DFT results

According to DFT-LDA, H2Sb2HfO6 [P-3m1] (at 3 GPa) has a calculated VBM–CBM gap of 2.98 eV.

At the DFT (PBEsol) level, NbTaC₂ [P-6, hexagonal] shows a cell volume per atom of 11.9 Å3/atom.

At the DFT (PBEsol) level, Cu₆Na₃K₃As₄ [Cm, monoclinic] (-0.75% biaxial strain in the (001) plane) (remark: doubtful) shows a CBM effective mass of 0.32 mₑ.

When unstrained ZnO (P63mc) is measured, the volume is 11.90 Å³/atom (298 K, diffraction). According to Tersoff (force field), wurtzite ZnO [P63mc] (-0.8% uniaxial strain along [1-100]) has a cell volume per atom of 11.8 Å3/atom.

At the PET-OMAD-S (machine-learned potential) level, WMo3N2 [Imm2] shows a cell volume per atom of 11.9 Å3/atom.

At the PW91 level, Ni₂Pt₃Mn₃ [P4mm, tetragonal] (on the lattice of Mn3Co3Ni2) shows a calculated VBM–CBM gap of 0.00 eV.

According to DFT (PBE), Al₃PAs₂ [C222₁, orthorhombic] has a cell volume per atom of 22.7 Å3/atom.

When CdSe (P63mc) is measured, the volume is 28.05 Å³/atom (diffraction). At the MACE-MPA-0 (machine-learned potential) level, wurtzite CdSe shows a cell volume per atom of 30.3 Å3/atom.